Calculated properties

1. Sr6AlFeO2 (space group Fm-3m), ε = -1.5% along [111], all other strain components zero: PBEsol net magnetic moment 0.18 μB per atom
2. D03 Fe3Ge, +2.4% strain applied along the [111] axis: optB88-vdW net magnetic moment 1.30 μB per atom [expt.: unstrained Fe3Ge (Fm-3m): saturation moment per atom = 1.323 μB (saturation magnetisation)]
3. MnCo4Tl2In (space group Pmmm): PBEsol net magnetic moment 0.74 μB per atom
4. L10 CoPt (space group P4/mmm): optB88-vdW net magnetic moment 1.10 μB per atom [expt.: net moment = 1.2 μB/atom]
5. Mn4Rh4Bi3Sb (space group P-43m): HSE06 net magnetic moment 1.38 μB per atom
6. FePb2 (space group P4_2/mnm): PBEsol (remark: not the ground state) net magnetic moment 0.34 μB per atom
7. AuMnS2 (space group R-3m), with the lattice vectors of AuCoS2: LDA net magnetic moment 0.50 μB per atom
8. ZrSc2Fe3Pt6 (space group C2/m): r2SCAN net magnetic moment 0.64 μB per atom
9. D019 MoCo3: OFR2 net magnetic moment 0.28 μB per atom
10. GdLiO2 (space group R-3m): HSE06 net magnetic moment 1.75 μB per atom
11. Na2ScMnSe4 (space group P2/m): PBEsol+SOC net magnetic moment 0.50 μB per atom
12. FeAsS4 (space group C2/m): rev-vdW-DF2 (remark: not the ground state) net magnetic moment 0.17 μB per atom